Calculated properties

CsCl-type LuAu (same cell size and shape as YAu) was studied in PET-MAD-S 1.6 (machine-learned potential), where its B_0 equals 70 GPa.

Within DFT (PBEsol), MoPt2Si3 (Pmc21) (-1% biaxial strain in the (001) plane) is found to have a mean atomic volume of 14.3 Å³/atom. When unstrained MoPt2Si3 (Pmc21) is measured, the volume is 14.57 Å³/atom (293 K, diffraction).

Within DFT (PBE), LaTaO₄ (lanthanum tantalate) (P4̄m2) (remark: doubtful) is found to have a reciprocal of the direction-averaged inverse hole effective mass of 6.261 m_e.

SrSnO₃ (strontium stannate) (Imma) (-4.5% equibiaxial strain in (001), other strain components zero) was studied in WC, where its computed electronic band gap equals 2.66 eV. As measured, unstrained SrSnO3 (Pnma) has an optical gap of 4.1 eV (roughly, an indirect gap, at an unstated temperature).

Within DFT (PBE), FeB-type titanium monosilicide (-1% [100] uniaxial strain) is found to have a D(E) averaged from about 0.2 eV below to about 0.2 eV above E_F of 0.309 states/eV per atom, an E_strain of 0.803 meV atom⁻¹ and a uniaxial stress (tension positive) of -1.717 GPa.

Within GW (G0W0@PBE), cubic strontium titanate (Pm3̄m) (+3% [001] uniaxial strain) is found to have a computed E_g^dir of 3.513 eV. In experiments on unstrained SrTiO3 (cubic perovskite, Pm-3m), the smallest direct gap is 3.77 eV (single crystal, 300 K, spectroscopic ellipsometry).

W2MoSi6 (C222) (+1.5% biaxial strain in the (001) plane) was studied in MACE-MPA-0 (machine-learned potential) (remark: without LO-TO splitting), where its highest Γ-point phonon frequency equals 431 cm^-1.

WMo3S8 (Pmm2) (+1% biaxial strain in the (010) plane) was studied in r2SCAN+D3(BJ), where its d_max from W to its first coordination shell equals 2.410 Å and its strain perpendicular to the (010) plane equals -0.335 %.

LaScO₃ (lanthanum scandate) (P2/m) was studied in SevenNet-0 (machine-learned potential), where its mean atomic volume equals 14.3 Å³/atom. In experiments on LaScO3 (Pnma), the volume is 13.31 Å³/atom (diffraction).

Co₇Cu₃ (Amm2) (+1% [010] uniaxial strain) was studied in DFT (PBEsol), where its magnetization M equals 1.10 μB/atom.

Within DFT-LDA, ordered MoSe₀.₂₅Te₁.₇₅ (Pm) (+3% equibiaxial strain in (001), other strain components zero) is found to have a reciprocal of the direction-averaged inverse hole effective mass of 1.185 m_e.

Within PBE+rVV10L, ZrVMnOs (F4̄3m) is found to have a mean atomic volume of 14.8 Å³/atom.

germanium-I was studied in MS2 (remark: doubtful: it includes the strain energy of another functional's geometry), where its energy difference ΔE with respect to the P43212 phase equals -127.2 meV atom⁻¹.

bismuthinite (bismuth sulfide) (Pnma) was studied in HSE06 hybrid DFT, where its computed E_g^dir equals 2.061 eV. When Bi2S3 (Pnma) is measured, the smallest direct gap is 1.7 eV (electrodeposited film).

Within DFT (PBE), A-type Y2O3 (P-3m1) (+1% biaxial strain in the (0001) plane, other dimensions held) is found to have a computed E_g^dir of 4.339 eV. Measurements on unstrained Y2O3 (Ia-3) find a band gap of 5.6 eV (approximate value).

Within AM05, KNa2Cl3 (Immm) (+3% uniaxial strain along [100], other dimensions held) is found to have an E_strain of 2.495 meV atom⁻¹ and a uniaxial stress (tension positive) of 0.979 GPa.